{"formula": "HfRhCoAl", "sg": "P4mm", "xc": "GGA-PBEsol", "energy of formation [eV per atom]": -0.71}
{"formula": "B1 NaI", "case": "at 2 gigapascals", "xc": "GGA-PBEsol", "remark": "without LO-TO splitting", "top optical phonon [cm⁻¹]": 152, "experiment": "NaI (Fm-3m): highest zone-centre phonon 115 cm⁻¹ (film, far-infrared transmission)"}
{"formula": "Hf2Pd", "sg": "I4/mmm", "case": "biaxial ε∥ = -1%, (001) plane", "xc": "GGA-PBEsol", "strain normal to the (001) plane [%]": 1.425}
{"formula": "Li2PdH2", "sg": "I4/mmm", "xc": "GGA-PBE", "resistivity times mean free path, ρλ (along c) [10⁻¹⁶ Ω m²]": 393.9}
{"formula": "zinc-blende BeTe", "case": "biaxial ε∥ = +1.2%, (110) plane", "xc": "GGA-PBEsol", "volume [Å³ per atom]": 22.5}
{"formula": "MgZnSSe", "sg": "Pmm2", "case": "biaxial ε∥ = +2.4%, (010) plane", "xc": "GGA-PBE", "hole mass (harmonic mean over directions) [m_e]": 0.399, "energy relative to the unstrained cell [meV/atom]": 7.944, "mean in-plane stress, positive in tension [GPa]": 2.344}
{"formula": "rosiaite-type PbSb2O6", "xc": "GLLB-SC", "calculated smallest direct gap [eV]": 3.772}
{"formula": "CsCl-type RhIn", "sg": "Pm-3m", "xc": "rev-vdW-DF2", "density of states within about 0.2 eV of the Fermi level [states/eV per atom]": 0.577, "mean Fermi velocity [10⁵ m/s]": 3.789, "Drude plasma energy (mean over directions) [eV]": 4.893, "resistivity times mean free path, ρλ (mean over directions) [10⁻¹⁶ Ω m²]": 11.97}
{"formula": "rock-salt NbC", "case": "biaxial ε∥ = -0.8%, (001) plane", "xc": "GGA-PBEsol", "density of states within about 0.2 eV of the Fermi level [states/eV per atom]": 0.355, "mean Fermi velocity [10⁵ m/s]": 8.261, "Drude plasma energy (mean over directions) [eV]": 7.640, "Drude plasma energy (in the basal plane) [eV]": 7.674, "Drude plasma energy (along c) [eV]": 7.571, "resistivity times mean free path, ρλ (mean over directions) [10⁻¹⁶ Ω m²]": 7.053}
{"formula": "MoWC", "sg": "Pmn21", "xc": "PW91", "remark": "doubtful: it includes the strain energy of another functional's geometry", "energy of formation [eV per atom]": -0.14}
{"formula": "perovskite KMgF3", "sg": "Pm-3m", "case": "at 6 GPa", "xc": "r²SCAN", "calculated smallest direct gap [eV]": 9.146}
{"formula": "CuAu-ordered GaAlAs2", "xc": "PET-MAD-S 1.6 (machine-learned potential)", "volume [Å³ per atom]": 22.9}